PET-OMat-S (machine-learned potential) predicts that zinc-blende HgSe [F-43m] has a cell volume per atom of 31 Å³/atom. When HgSe (F-43m) is measured, the volume is 28.15 Å³/atom (diffraction).

LDA gives Li6VCl8 [Fm-3m] an E<sub>f</sub> of -1.9 eV atom⁻¹.

PBEsol gives a neutral Ti vacancy (next to 2 C and 4 N) in Ti6CN5 [P-1] (24-atom cell) a density of states N(E) averaged over approximately E<sub>F</sub> ± 0.4 eV of 0.317 states/eV per atom.

rVV10 predicts that an ultrathin sheet of InSbSe<sub>3</sub> [R3m] (1L) has a calculated minimum direct band gap of 1.170 eV. Measurements on bulk InSbSe3 (Pnma) find a band gap of 0.92 eV (optical measurement).